First-principles data

[PBEsol] Ag2CO3 (space group C2/m): V/N = 12.6 Å3/atom [experiment: Ag2CO3 (P21/m): volume = 12.57 Å³/atom (diffraction)]
[CHGNet 0.3.0 (machine-learned potential)] monoclinic ordered Sc₀.₅Al₀.₅N (space group C2/m, No. 12): V/N = 10.1 Å3/atom